First-principles data

| Compound | Symmetry | System | Theory | Remark | Average volume per atom [Å3/atom] | measured |
|---|---|---|---|---|---|---|
| SnZnO2 | P4mm | at p = 4 GPa | SevenNet-0+D3(BJ) (machine-learned potential) | - | 13.7 | - |
| ScAlN2 | P3m1 | +1.2% uniaxial strain along [11-20] | DFT (PBE) | - | 12.6 | - |
| TiGaAl | I41md | +3% uniaxial deformation along [001] | DFT (PBEsol) | - | 15.5 | - |
| δ-zirconium(II) hydride | - | - | DFT-LDA | - | 8.8 | ZrH2 (I4/mmm): volume 9.09 Å³/atom (diffraction) |
| titanium monocarbide | P63/mmc | - | PET-OMAD-S (machine-learned potential) | - | 12.0 | TiC (Fm-3m): volume 10.13 Å³/atom (diffraction) |
| SrPbSn2O6 | Pmm2 | - | MACE-MPA-0 (machine-learned potential) | - | 14.1 | - |
| InAl3O6 | Cm | biaxially strained by +0.8% in the (001) plane | DFT (PBEsol) | - | 10.1 | - |
| KLaSnRuO6 | F-43m | - | MACE-MPA-0 (machine-learned potential) | - | 13.2 | - |
| RuNi2Ga | Fm-3m | - | DFT (PBEsol) | - | 12.0 | - |
| Cd2AsCl | P3m1 | - | DFT (PBEsol) | - | 28.5 | - |
| NbWMo2S8 | P-6m2 | - | PBE+D3(BJ) | - | 17.6 | - |
| ScGa2Y3N6 | Cm | - | DFT (PBEsol) | - | 14.7 | - |
| cubic CaTiO3 | Pm-3m | - | DFT (PBE) | - | 11.7 | CaTiO3 (Pnma): volume 11.18 Å³/atom (298 K, diffraction) |
| monoclinic hafnium dioxide | - | - | AM05 | - | 11.3 | volume 11.53 Å³/atom (diffraction) |
| Sn2BiSb3Te8 | Cm | - | rev-vdW-DF2 | - | 33.0 | - |
| Re2AlB2 | Cmmm | - | DFT (PBEsol) | - | 10.5 | - |
| Heusler Co2MnGa | Fm-3m | - | DFT (PBE) | - | 11.7 | - |
| Sn4SSeTe2 | Pm | -0.8% biaxial strain in the (001) plane | MACE-MPA-0 (machine-learned potential) | doubtful: it relaxed to a cell whose proportions differ from the given one's by over 8% | 30.7 | - |
| KNiF3 | P4/mmm | at 1.5 GPa | r2SCAN meta-GGA | - | 12.6 | - |
| B2 TiRu | Pm-3m | - | MS2 | - | 14.4 | volume 14.47 Å³/atom (diffraction) |
| Ge5Si | Imm2 | - | PET-MAD-S 1.6 (machine-learned potential) | - | 22.4 | - |
| V3Hf2Ta3C8 | Pm | biaxially strained by +2% in the (100) plane | PET-OMAD-S (machine-learned potential) | - | 10.8 | - |
| pyrochlore cadmium pyrotantalate | - | - | DFT (PBE) | - | 13.0 | volume 12.71 Å³/atom (diffraction) |
| Cd3SSeTe | Imm2 | - | DFT (PBEsol) | - | 28.9 | - |